compound; space group; system; method; cell volume per atom [Å³ per atom]; measured
HfGeSi2O8; No. 47; -; MACE-MPA-0+D3(BJ) (machine-learned potential); 9.5; -
ordered PbS0.6Se0.4; No. 166; +4.5% (0001) biaxial strain; GGA-PBEsol; 27.6; -
BiAlO3; No. 148; -1.2% (0001) biaxial strain; r2SCAN+D4; 14.2; -
BaSrRu2O6; P4/mmm; +1% uniaxial strain along [110]; GGA-PBE; 12.9; -
HfZrMoN3; P3m1; +1.2% biaxial strain in the (0001) plane; MACE-MPA-0 (machine-learned potential); 11.6; -
GeBi2Sb2Te7; No. 156; -0.8% (0001) biaxial strain; rev-vdW-DF2; 32.2; -
CuAl; Pm-3m; -; MACE-MPA-0 (machine-learned potential); 13.2; CuAl (C2/m): volume 14.03 Å³/atom (diffraction)
Nb3W2; No. 69; +2% (001) biaxial strain; MACE-MPA-0 (machine-learned potential); 17.6; -